| Crystal | Symmetry | Case | Functional | Computed band gap Eg [eV] | expt. |
|---|---|---|---|---|---|
| B2 caesium iodide | - | on the r2SCAN+rVV10 structure | PBE0 | 5.6 | band gap = 6.2 eV |
| Na2CdGe2S6 | Cc | on the r2SCAN structure | evGW0 | 4.3 | - |
| chalcopyrite CuAlS2 | I-42d | - | PBE0 | 3.9 | band gap = 3.5 eV (chalcopyrite, 298 K) |
| tin niobate (SnNb2O6) | C2/c | on the r2SCAN structure | G0W0@HSE06 | 3.3 | optical gap = 2.33 eV (roughly, with about 2.45 eV in most powders from a flux, at an unstated temperature, by diffuse reflectance) |
| NaCl-type lanthanum monophosphide | - | on the r2SCAN structure | LC-ωPBE | 4.0 | - |
| rutile NiF2 | P42/mnm | - | r2SCAN0 | 7.8 | band gap = 9.0 eV |
| CoTiO3 | R-3 | on the r2SCAN+U structure | G0W0@r2SCAN+U | 3.3 | band gap = 2.25 eV |
| Zn2Te3O8 | C2/c | - | r2SCANh | 4.7 | band gap = 3.75 eV (single crystal, optical absorption) |
| zircon-type ZrSiO4 | - | on the r2SCAN structure | HISS | 7.4 | band gap = 7.1 eV (estimate from synchrotron-excited luminescence spectra) |
| Ba4B11O20F | Cmc21 | - | SCAN | 5.5 | - |
| niobium(V) bromide (NbBr5) | P-1 | - | vdW-DF3-opt2 | 1.4 | NbBr5 (phase not stated): band gap = 2.0 eV |
| silver orthovanadate (Ag3VO4) | C2/c | on the r2SCAN structure | an optimally tuned hybrid with spin-orbit coupling | 2.9 | - |
| defect stannite HgIn2Te4 | - | - | DFT (r2SCAN) | 0.9 | band gap = 0.9 eV (defect stannite, single crystal, 300 K, direct, E perpendicular to c, electroreflectance) |
| P-phase sodium metaniobate | - | on the r2SCAN structure | DD-RSH-CAM with spin-orbit coupling | 4.9 | band gap = 3.4 eV (approximate typical value) |
| La4Ni3O10 | Cmce | - | AM05 | 0.0 | - |
| thorium oxide selenide (ThOSe) | P4/nmm | - | PBE0 | 2.2 | band gap = 1.65 eV (single crystal, single-crystal optical absorption) |